Experimentally, unstrained GeO2 (P42/mnm) has an electronic permittivity of 4.4 (along c). Experimentally, unstrained GeO2 (quartz, P3121) has a refractive index of 1.735. Calculations on α-quartz GeO2 (P3_221) (+1.5% strain along the [1-100] axis, no transverse cell relaxation) with GGA-PBEsol yield a lowest optical-branch frequency at the BZ center (negative for an imaginary mode) of 112.4 1/cm, a one-third of the trace of the high-frequency dielectric tensor of 3.149 and a zero-frequency electronic refractive index (directional average) of 1.774. With PET-OMat-S (machine-learned potential), we obtain for the Nb-W compound NbW4 (Fmmm) a lowest optical-branch frequency at the BZ center (negative for an imaginary mode) of 74.71 1/cm. Calculations on Ge2 O8 Si1 Sn1 (Imm2) with rigid-ion Morse (force field) yield a lowest optical-branch frequency at the BZ center (negative for an imaginary mode) of 117.9 1/cm. As measured, unstrained AlAs (zinc-blende, F-43m) has an electronic permittivity of 8.2. With GGA-PBEsol, we obtain for the aluminum arsenide AlAs (+1.5% biaxial strain parallel to (001)) a lowest optical-branch frequency at the BZ center (negative for an imaginary mode) of 345.2 1/cm and a one-third of the trace of the high-frequency dielectric tensor of 9.693.